{"formula": "LaNi3 intermetallic", "sg": "R-3m, rhombohedral", "case": "-2% [1-100] uniaxial strain", "experiment": "unstrained LaNi3 (R-3m): volume = 15.56 Å³/atom (diffraction)", "xc": "PET-OMat-S (machine-learned potential)", "V/N [Å3/atom]": 15.2}
{"formula": "magnesium tin nitride (MgSnN2)", "sg": "R-3m, rhombohedral", "xc": "DFT (PBE)", "V/N [Å3/atom]": 11.5}